| crystal | space group | system | method | remark | result | lab value |
|---|---|---|---|---|---|---|
| tetragonal Co4 Fe3 Ni1 | #115 | - | SevenNet-l3i5 (machine-learned potential) | - | incompressibility 198 GPa | - |
| CaLu2O4 | Fd-3m | - | CAM-B3LYP | - | ν_VRH 0.311; longitudinal sound velocity vl (polycrystalline) 5.360 km s⁻¹; transverse elastic wave velocity in the polycrystal 2.807 km s⁻¹; elastic-constant Debye temperature TD 377.7 K | - |
| hexagonal Al1 Co1 U1 | #189 | +0.75% biaxial strain in the (0001) plane | DFT (PBEsol) | - | calculated band gap 0.00 eV | unstrained Al1 Co1 U1 (P-62m): band gap = 0 eV (a metal, no gap) |
| orthorhombic Co1 Ni1 | #51 | at 10 GPa | HSE12 | - | density of states N(E) averaged over approximately EF ± 0.2 eV 0.372 states/eV per atom; electron spin polarization in an energy window around EF -50.33 %; maximum site-projected spin moment 2.165 μB | Co1 Ni1 (Fm-3m) at ambient pressure: ordered moment = 1.8 μB (for Co, neutron diffraction) |
| tetragonal Au1 Cu2 Ga1 S4 | #121 | - | DFT (PBEsol) | - | cell volume per atom 19.0 Å3/atom | - |
| cubic barium titanium selenide | #221 | - | HISS | - | incompressibility 72 GPa | - |
| hexagonal C1 O1 Sc1 Y1 | #186 | on the lattice of YAlCO | DFT (PBEsol) | - | strong-absorption onset (α = 10 μm⁻¹) 1.796 eV; reflectance R at λ = 589 nm 34.59 %; refractive index at 589 nm 3.675; absorption index k at 589 nm 0.787; refractive index at 193 nm 2.264; absorption index k at 193 nm 1.116 | - |
| tetragonal Al5 Ru1 Ti4 | #123 | - | HSE06 hybrid DFT | - | C33 158.4 GPa; C44 116.2 GPa; ν_VRH 0.244; longitudinal sound velocity vl (polycrystalline) 7.221 km s⁻¹; transverse elastic wave velocity in the polycrystal 4.203 km s⁻¹; elastic-constant Debye temperature TD 555.4 K | - |
| UNiP2 | P4/nmm | +1.5% biaxial strain in the (001) plane | DFT (PBEsol) | - | net spin moment 0.25 μB per atom | - |
| trigonal Ga6 S3 Se2 Te1 | #156 | +1% uniaxial strain along [1-100] | r2SCAN+D3(BJ) | - | calculated minimum direct energy gap 0.383 eV | - |
| tetragonal Mg1 Mn1 Se2 | #115 | - | PET-OMat-S (machine-learned potential) | without LO-TO splitting | top zone-centre optical mode 276 1/cm | - |
| triclinic C8H16N2O8S2 | #2 | -1.5% uniaxial strain along [001], other dimensions held | HSE06+D3 | doubtful: the result may have an error that comes from the set-up or the analysis | average electron effective mass 3.87 m₀ | - |